Computed values

Formula & Space group & System & Method & Result & measured \\
\hline
Cs$_2$MnO$_3$ & C2/m & - & DFT-r2SCAN & energy of formation -1.75 eV/atom & - \\
RbYbI$_3$ & Pnma & - & the free ion's multiplets & free f ion's effective moment at 300 K 0.00 μB & - \\
Li$_4$NbSe$_2$Cl$_3$ & R3m & - & HSE06 with spin-orbit coupling & calculated band gap 1.73 eV & - \\
Li2SrCaH6 & Fm-3m & - & DFT-r2SCAN & electronic permittivity by r2SCAN 4.48 & - \\
CrRuCl$_6$ & C2 & double counting: following, kelvin: 600 & PBEsol+DMFT at 600 K, paramagnetic & gap of the paramagnet by DMFT 0.5 eV; paramagnet's largest lasting local moment along one axis by DMFT 3.1 μB & - \\
KNaLiP & F-43m & - & G₀W₀@r2SCAN, before the exciton & calculated band gap by G0W0, before the exciton 2.94 eV & - \\
Lu$_3$Cr$_2$F$_{15}$ & R-3m & - & r2SCAN+U & density 4.47 g/cm³; energy above competing phases 46 meV/atom & - \\
TiVC2 & P63/mmc & - & DFT-r2SCAN & largest atomic moment 0.45 μB; magnetisation 0.19 T; size of the spin polarisation at Fermi level 37 %; lead of parallel spins over the best other order 5 meV per magnetic atom & - \\
KLuTiO4 & P4/nmm & - & DFT-HSE06 & energy of formation -3.08 eV/atom & - \\
MgBeSiC$_2$ & P3m1 & - & HSEsol & volume 9.3 Å³/atom & - \\
Ti2CS & P63/mmc & - & DFT-r2SCAN & density 4.66 g/cm³; cohesive energy 6.41 eV/atom; states at Fermi level 0.24 per eV per atom & density 4.644 g/cm³ (Ti4C2S2 type, hexagonal, 298 K, theoretical density from lattice constants) \\
FeGeO$_3$ clinopyroxene & - & - & r2SCAN+U & volume 11.5 Å³/atom & volume 11.36 Å³/atom (diffraction) \\